Calculated properties

Task: estimate the DFT (PBE) result for a (101) slab of barium calcium lanthanum silicide Ba3Ca2LaSi3 [#59].
Answer: surface energy σ 0.5 J m⁻²

Task: estimate the DFT (r2SCAN) result for the nickel gallium carbide Ni7Ga7C [#2] (spin-paired calculation).
Answer: theoretical bandgap 0.0 eV

Task: estimate the DFT (r2SCAN) result for the gallium aluminum oxide Ga9Al7O24 [#6].
Answer: hydrogenic donor binding energy 62.91 meV, orbit radius of a donor electron in the hydrogenic model 11.7 Å and static relative permittivity ε_r screening a point charge 9.7

Task: estimate the an optimally tuned hybrid (PBE-based) result for LaTeF [P63/mmc].
Answer: tuned short-range exact-exchange mixing parameter 34.0 % and position variance ⟨r²⟩ − ⟨r⟩² of the tuning Wannier function 3.78 Å²

Task: estimate the DFT code (r2SCAN) result for a crystal of WSe2 grown at anion share 0.75 and a temperature of 1100 °C, with tantalum doping of 10^19.3 per cm³.
Answer: log₁₀(p/cm⁻³) 18.86 and supersaturation of the dopant -0.959 eV

Task: estimate the DFT code (r2SCAN) result for ZnTe:As (10% CdTe, [As] = 10^17.5 cm⁻³, growth temperature 500 °C, anion share 0.4).
Answer: log₁₀(p/cm⁻³) 17.42 and supersaturation of the dopant -0.605 eV

Task: estimate the r2SCAN+rVV10 result for the rubidium copper iodide RbCu2I3 [#63].
Answer: formation energy -0.7 eV atom⁻¹

Task: estimate the DFT (r2SCAN) result for CaAl2O4 [P2/m].
Answer: crystallographic density D_x 3.48 g/cm3 and cohesive energy (E_coh) 6.17 eV atom⁻¹
Measurements on CaAl2O4 (P21/c) find a density of 2.98 g/cm³ (printed as relative density).

Task: estimate the HSE (33% exact exchange) defect energies in mass action result for GaAs, doped with 10^17.85 cm⁻³ Zn, grown at 720 °C with anion share 0.5 and 10^−1 bar of hydrogen, annealed at 400 °C (remark: in holes, at the solubility limit).
Answer: log₁₀ of the upper limit on doping in cm⁻³ 19.77

Task: estimate the DFT (r2SCAN) result for TbCoGe3 [I4mm] (remark: 4f moments left out).
Answer: magnetic moment per atom 0.0 μB/atom

Task: estimate the r2SCAN+rVV10 result for Ti3SnH [Pm-3m] (remark: the magnetic order is undecided).
Answer: magnetic moment per atom 0.0 μB/atom

Task: estimate the DFT (r2SCAN) result for SrAgSF [P4/nmm].
Answer: formation energy -2.3 eV atom⁻¹

Q: What does r2SCAN+rVV10 give for the rubidium yttrium sulfide RbYS2 [#164]?
A: The V/N is 27 Å³/atom.
Experiment gives RbYS2 (R-3m) a volume of 26.95 Å³/atom (302 K, diffraction).

Q: What does our DFT code (r2SCAN) give for a crystal of Cu2O grown at anion share 0 and a temperature of 900 °C, with nitrogen doping of 10^15.1 per cm³ (remark: in holes, at the solubility limit)?
A: The log₁₀ of the upper limit on doping in cm⁻³ is 20.28.

Task: estimate the RPBE result for +1.5% strained Pd(111) with a surface layer of Au and a subsurface layer of Ag.
Answer: ε_d − E_F -3.51 eV, E_exch with layer 2 (minimum) 0.05 eV and dissolution potential U_diss 1.56 V

Task: estimate the r2SCAN+rVV10 result for SrPd intermetallic [#221].
Answer: crystallographic density D_x 6.48 g/cm3, E_hull (compound itself excluded from the hull) 65 meV/atom, cohesive energy (E_coh) 3.71 eV atom⁻¹ and electronic DOS g(E_F) 0.31 per eV per atom

Task: estimate the r2SCAN+rVV10 result for Cd4Ge3Se10 [#5].
Answer: V/N 28 Å³/atom

Task: estimate the DFT (r2SCAN) result for the thallium yttrium fluoride TlY2F7 [#65].
Answer: magnetic moment per atom 0.0 μB/atom

Task: estimate the r2SCAN+rVV10 result for lead palladium oxide [#74].
Answer: crystallographic density D_x 9.59 g/cm3, E_hull (compound itself excluded from the hull) -22 meV/atom and cohesive energy (E_coh) 4.25 eV atom⁻¹

Task: estimate the RPBE result for a (01-12) slab of NiInSn intermetallic [#166].
Answer: hydrogen adsorption energy calculated with the RPBE functional 0.06 eV, CO adsorption energy using the revised PBE functional of Hammer, Hansen and Nørskov -0.82 eV and E_ads(H) − E_ads(CO) (RPBE) 0.88 eV

Q: What does DFT (PBE) give for the barium bismuth oxide Ba3BiO [#221]?
A: The V/N is 33 Å³/atom.

Q: What does r2SCAN+rVV10 give for the tetragonal potassium azide(112) surface [#140]?
A: The ionization potential (IP) is 4.9 eV.

Task: estimate the DFT code (PBEsol) result for Si: the Si(001) surface with 1 C, 2 F and 1 H added, and 1 Si removed, structure e22f64.
Answer: energy change from the start 0.00 eV

Task: estimate the VASP (PBEsol with hybrid band edges) result for C-doped GaAs (10^18.5 cm⁻³) grown at 1000 °C with an anion share of 0.
Answer: log₁₀(p/cm⁻³) 18.50, acceptor ionization energy 0.0205 eV, common logarithm of the compensating charge per cubic centimetre 15.07 and supersaturation of the dopant 0.810 eV